First-principles data

Crystal & Space group & System & Functional & Remark & Calculated lowest direct band-gap energy E$_{dir}$ [eV] & lab value \\
\hline
tetragonal tin monoxide & - & - & r2SCAN+rVV10 & doubtful: the gap is so narrow that the bands may be crossed or inverted & 2.154 & smallest direct gap 2.5 eV \\
YScInN$_{3}$ & P3m1 & under uniaxial strain of -1% in the [0001] direction & r²SCAN & - & 2.490 & - \\
tetragonal rubidium sodium bismuth fluoride Rb₂NaBiF₆ & P4/mmm, #123 & constrained to the Cs₂NaBiF₆ lattice & PBEsol & - & 3.226 & - \\
Al$_{4}$PAs$_{2}$Sb & Cm & - & PBEsol+D3(BJ)+SOC & - & 0.841 & - \\
magnesium silicon nitride & R3m & lattice fixed to that of MgGeN$_{2}$ & PBE & - & 1.239 & MgSiN2 (Pna21): smallest direct gap 6.35 eV (film, optical transmittance) \\
chalcopyrite-type zinc silicon phosphide & - & - & PBEsol+D3(BJ) & - & 1.161 & smallest direct gap 2.96 eV (chalcopyrite, 298 K, at Gamma) \\
Sb$_{2}$SeTe$_{2}$ & - & two-dimensional crystal, +1% uniaxial strain along the shortest lattice vector, other dimensions fixed & HSE06@PBE & - & 1.165 & - \\
zirconium titanate & I-4m2 & under uniaxial strain of -3% in the [001] direction & GW (G₀W₀@PBEsol) & - & 4.087 & unstrained ZrTiO4 (alloy, Pbcn): band gap 3.65 eV (diffuse reflectance at room temperature) \\
AlB$_{3}$N$_{4}$ & P-6m2 & 0.5 GPa & PBE+D3(BJ) & - & 2.342 & - \\
SiC & P3m1 & - & HSE06@PBE & - & 3.900 & SiC (cubic, F-43m): smallest direct gap 6.0 eV (300 K) \\
molybdenum sulfide selenide & P-3m1 & - & HSE06@PBE & - & 1.181 & - \\
Sr$_{2}$ZrTiO$_{6}$ & I4/m & - & r2SCAN+rVV10 & - & 3.162 & - \\